Simulation summary

| compound | space group | case | theory | remark | theoretical energy gap [eV] | experiment |
|---|---|---|---|---|---|---|
| Sc6Sn2N | Fm-3m, no. 225 | - | r2SCAN | - | 0.00 | - |
| MnNiCu2 | I-4m2, no. 119 | (100) facet, thickness t = 5.4 Å | r2SCAN+rVV10 | - | 0.00 | - |
| AuGaS2 | Cc | - | HSE06 | - | 2.36 | - |
| Nb3VO10 | P1 | - | evGW0@PBEsol | - | 3.90 | - |
| CoB | Pnma, no. 62 | - | PBEsol+SOC | - | 0.00 | band gap = 0 eV (a metal, no gap) |
| Hf3TiPd2 | P4mm, no. 99 | (110) facet, thickness t = 4.6 Å | PBEsol | - | 0.00 | - |
| Sc4RhPt2Zn | R-3m, no. 166 | (10-10) facet, thickness t = 5.3 Å | HSE12s | - | 0.00 | - |
| Pd2NiSiGe3 | Cm | - | HSE12s | - | 0.00 | - |
| Hf2TiCrN4 | I-4m2, no. 119 | - | PBEsol+DMFT | - | 0.00 | - |
| Ga2Al3N5 | C2/m | (010) surface, 8.2 Å film | HSEsol | - | 3.31 | Al0.6Ga0.4N (alloy, wurtzite, P63mc): band gap = 4.72 eV (film, 295 K, optical transmission) |
| KGaSe2 | C2/c, no. 15 | - | HISS | - | 3.77 | - |
| Sb3Se4 | C2/m, no. 12 | atomically thin sheet, 1L nanosheet | LDA | - | 0.00 | - |
| FeCo4Ni7 | P-1, no. 2 | (001) facet, thickness t = 18.0 Å | HSE03 | - | 0.00 | - |
| Ca3Ni4In4 | - | (001) film, about 8 Å thick (on the ordered crystal's own axes), with Ga for the outermost In | HISS | - | 0.00 | - |
| CdZn2S3 | Cmc21, no. 36 | - | DD-r2SCANH | - | 3.39 | - |
| Ti4C2O | C2/m, no. 12 | (001) facet, thickness t = 13.9 Å | HSE06 | - | 0.00 | - |
| Sc6Zr3SO2 | C2/m | - | HSE06 | - | 0.00 | - |
| V2MnPd8 | C2/m, no. 12 | - | HSE06 | - | 0.00 | - |
| Mg3MoN4 | C2/m, no. 12 | (001) facet, thickness t = 12.1 Å | HISS | - | 3.61 | - |
| CsTlCdTiO4 | I-4 | - | BEEF-vdW | - | 2.96 | - |
| BaGa3 | - | (10-11) film, about 7 Å thick, with Sn for the outermost Ga | HSE06 | - | 0.00 | - |
| GdFeO3-type YVO3 | - | (001) facet, thickness t = 7.8 Å | HSE06 | doubtful | 2.20 | bulk YVO3 (orthorhombic distorted perovskite, Pnma): band gap = 1.6 eV (single crystal, spectroscopic ellipsometry) |
| TiNbSb | P4/nmm, no. 129 | - | r2SCAN+SOC | - | 0.00 | - |
| RbBrF6 | R-3m, no. 166 | - | PBEsol | - | 3.92 | - |